rubidium cadmium mercury antimonide Rb2CdHgSb2 [No. 187] | HSE | theoretical E_g 0.00 eV
Ge2Si [No. 119], sheared by +4.5% between the [001] and [110] axes | LDA (VWN) (remark: doubtful: the gap is so narrow that the bands may be crossed or inverted) | theoretical E_g 0.09 eV
potassium copper oxide K3CuO2 [No. 72] | HSE | theoretical E_g 2.96 eV
V3S2Se4 [P-3m1], on the lattice of Sn3S2Se4 | optB88-vdW | theoretical E_g 0.00 eV
Ge3Si [No. 115], under uniaxial strain of +3% in the [001] direction, other dimensions fixed | AM05 (remark: doubtful: the gap is so narrow that the bands may be crossed or inverted) | theoretical E_g 0.06 eV
In3GaAs3Sb [Pm], +1.5% uniaxial strain along [001] | HISS+SOC | theoretical E_g 0.15 eV
B3 BeSe, under 5 GPa | r²SCAN | theoretical E_g 3.00 eV; vs experiment: BeSe (F-43m) at ambient pressure: band gap 4.0 eV
tetragonal SrTiO3 [No. 140], sheared by +3.6% between the [110] and [001] axes | LDA | theoretical E_g 1.79 eV; vs experiment: unstrained SrTiO3 (I4/mcm): band gap 3.2 eV (single crystal, 4.2 K, spectroscopic ellipsometry)